Simulation summary

With LDA, we obtain for tetragonal MgCuP in P4/nmm, #129 (remark: without LO-TO splitting) a highest Γ-point phonon frequency of 354 1/cm.
Calculations on tetragonal Zn₄SSe₂Te in I4̄2m, #121 with LDA (remark: without LO-TO splitting) yield a highest Γ-point phonon frequency of 312 1/cm.
Calculations on Cs₂AgBiBr₆ double perovskite with r²SCAN (remark: without LO-TO splitting) yield a highest Γ-point phonon frequency of 174 1/cm. As measured, it has a highest zone-centre phonon of 177.3 cm⁻¹ (single crystal, multi-wavelength Raman spectroscopy).
Calculations on W5Ag in Cmmm (+2% biaxial strain in the (001) plane, other dimensions held) with r²SCAN (remark: without LO-TO splitting) yield a highest Γ-point phonon frequency of 192 1/cm.
With LDA, we obtain for PbSnZn2Te4 in C2/m (remark: without LO-TO splitting) a highest Γ-point phonon frequency of 134 1/cm.
With SevenNet-l3i5 (machine-learned potential), we obtain for L12 NbIr₃ (+2.25% (001) biaxial strain, out-of-plane dimension fixed) (remark: without LO-TO splitting) a highest Γ-point phonon frequency of 158 1/cm.
Calculations on TaNb3Se2 in P4mm (-1.5% biaxial strain in the (001) plane) with rVV10 (remark: without LO-TO splitting) yield a highest Γ-point phonon frequency of 241 1/cm.
With GGA-PBEsol, we obtain for hexagonal KInSi in P6̄m2, #187 (remark: without LO-TO splitting) a highest Γ-point phonon frequency of 321 1/cm.